First-principles data

| formula | symmetry | system | theory | volume [Å³/atom] | experimental value |
|---|---|---|---|---|---|
| trigonal MoHfCN | P3m1 | - | r²SCAN | 11.2 | - |
| antifluorite sodium sulfide | Fm-3m | - | GGA-PBE | 23.9 | volume = 23.39 Å³/atom (diffraction) |
| A15 SnZr3 | - | - | PET-MAD-S 1.6 (machine-learned potential) | 22.4 | volume = 22.31 Å³/atom (diffraction) |
| CuPt-ordered InGaP2 | R3m | - | PW91 | 24.1 | - |
| rhombohedral TiNbMoC2 (titanium niobium molybdenum carbide) | R3m | - | GGA-PBEsol | 11.9 | - |
| AlB2-type niobium diboride | - | - | GGA-PBE | 9.3 | - |
| tetragonal TiMoGe2 (titanium molybdenum germanide) | P4mm | - | GGA-PBE | 15.7 | - |
| rhombohedral KScO2 (potassium scandium oxide) | R-3m | - | LDA | 12.9 | - |
| TlSbO3 | R-3 | - | GGA-PBEsol | 17.8 | TlSbO3 (P6322): volume = 17.40 Å³/atom (diffraction) |
| AlB2-type ScB2 | P6/mmm | - | SevenNet-l3i5 (machine-learned potential) | 10.1 | volume = 10.08 Å³/atom (diffraction) |
| zinc blende ZnSe | - | - | GGA-PBEsol | 22.4 | volume = 22.55 Å³/atom (diffraction) |
| CuIr | P-3m1 | - | GGA-PBE | 13.6 | - |
| β-HgS | F-43m | - | GGA-PBEsol | 25.5 | volume = 25.05 Å³/atom (diffraction) |
| HfSiC2 | P3m1 | +1.6% biaxial strain in the (0001) plane | optB88-vdW | 13.4 | - |
| wurtzite ZnO | P63mc | +2.25% biaxial strain in the (0001) plane | Tersoff (force field) | 12.1 | unstrained ZnO (P63mc): volume = 11.90 Å³/atom (293 K, diffraction) |
| cubic ordered Mg0.75Hg0.25Se | P-43m | - | GGA-PBEsol | 26.8 | - |
| β-nickel monoaluminide | - | at 5 GPa | EAM (force field) | 11.0 | NiAl (Pm-3m) at ambient pressure: volume = 11.96 Å³/atom (diffraction) |
| tetragonal ordered In0.5Ga0.5N | P-4m2 | - | GGA-PBEsol | 13.3 | - |
| B3 aluminum phosphide | - | - | GFN1-xTB (tight binding) | 21.5 | - |
| α-tin | Fd-3m | at 1.5 GPa | GGA-PBE | 35.4 | Sn (Fd-3m) at ambient pressure: volume = 34.19 Å³/atom (diffraction) |
| face-centered cubic potassium | - | - | GGA-PBEsol | 71.1 | K (Im-3m): volume = 75.62 Å³/atom (diffraction) |
| rhombohedral intermetallic MgSc | R-3m | - | GGA-PBEsol | 22.6 | - |
| hexagonal intermetallic LaAuSn | P6_3mc | - | GGA-PBEsol | 25.2 | - |
| Rb2HgO2 | I4/mmm | - | GGA-PBE | 25.9 | volume = 24.20 Å³/atom (diffraction) |
| trigonal Cs2RbI3 (cesium rubidium iodide) | P-3m1 | - | r2SCAN+D3(BJ) | 45.9 | - |
| trigonal VTa2CN2 | P3m1 | - | SevenNet-0 (machine-learned potential) | 10.6 | - |
| cubic intermetallic CdAu3 | Pm-3m | - | PET-OMAD-S (machine-learned potential) | 17.5 | CdAu3 (P4/mmm): volume = 17.46 Å³/atom (diffraction) |
| diyttrium carbide electride | R-3m | - | GGA-PBE | 23.0 | volume = 22.71 Å³/atom (diffraction) |
| B1 calcium selenide | - | - | r²SCAN | 26.2 | - |
| tetragonal ordered Si0.5Ge0.25Sn0.25 | P-4m2 | +1% biaxial strain in the (001) plane | CHGNet 0.3.0 (machine-learned potential) | 25.0 | - |
| hexagonal cesium magnesium bromide (CsMgBr3) | P6_3/mmc | - | SevenNet-0 (machine-learned potential) | 34.5 | - |
| Ti2CN | P4/mmm | - | PET-OMat-S (machine-learned potential) | 9.9 | - |